Simulation summary

1. wurtzite CdS, +0.8% (0001) biaxial strain: GGA-PBE (remark: doubtful) low-frequency dielectric constant 10.2 [experiment: unstrained CdS (P63mc): static permittivity = 9.02 (single crystal, 300 K, component for shear acoustic mode)]
2. cubic RuSi$_{2}$ (Fm-3m): DFT-LDA mean atomic volume 14.7 Å3/atom
3. rhombohedral AgCrSSe (R3m): PBE+U maximum site-projected spin moment 3.130 μB
4. Si2GeSn (Cm), -2.4% uniaxial strain along [100]: DFT-LDA longest Ge–neighbour distance in the first coordination sphere 2.602 angstrom, mean transverse strain ε$_{trans}$ 0.617 %
5. hexagonal ordered Ta$_{0.5}$Nb$_{0.5}$N (P-6m2), [1-100] axis strained uniaxially by +3.6%: GGA-PBE calculated bandgap 0.00 eV
6. Hf2Ta3C5 (R-3m): PET-OMat-S (machine-learned potential) Voigt–Reuss–Hill shear modulus 186.6 GPa, isotropic Young's modulus in the Voigt–Reuss–Hill (VRH) scheme 456.8 GPa
7. cubic InP (F-43m): r²SCAN mean atomic volume 25.7 Å3/atom [experiment: volume = 25.03 Å³/atom (diffraction)]
8. orthorhombic ordered Na$_{0.5}$Li$_{0.5}$MgF$_{3}$ (Amm2): GGA-PBEsol (remark: doubtful) hole effective mass (harmonic mean over directions) 2.218 m₀
9. orthorhombic ordered Mg$_{0.5}$Zn$_{0.5}$O (Pmn2$_{1}$): GGA-PBE mean atomic volume 12.8 Å3/atom
10. rhombohedral Al$_{2}$O$_{3}$ (R3m), +1.5% (0001) biaxial strain: GGA-PBEsol lowest ω$_{opt}$(Γ) (< 0 if imaginary) 220.5 cm^-1
11. AlGaNd2O6 (R-3, rhombohedral), (0001)-plane biaxial strain: +1.5%: GGA-PBEsol mean atomic volume 11.1 Å3/atom
12. Ti2Cl3Br3, sheet: r²SCAN (remark: doubtful) ionisation energy 5.76 eV
13. tetragonal ordered In$_{0.5}$Ga$_{0.5}$Te (I4/mcm), under biaxial strain of +3.6% in the (001) plane, other dimensions fixed: CHGNet 0.3.0 (machine-learned potential) lowest ω$_{opt}$(Γ) (< 0 if imaginary) -44.53 cm^-1
14. NaSr2OsS6 (Fm-3m): GGA-PBEsol mean atomic volume 22.1 Å3/atom
15. cubic CSi$_{7}$ (P-43m): r²SCAN mean atomic volume 17.3 Å3/atom
16. MgGeAs2 (Pna21): GGA-PBE lowest ω$_{opt}$(Γ) (< 0 if imaginary) 52.60 cm^-1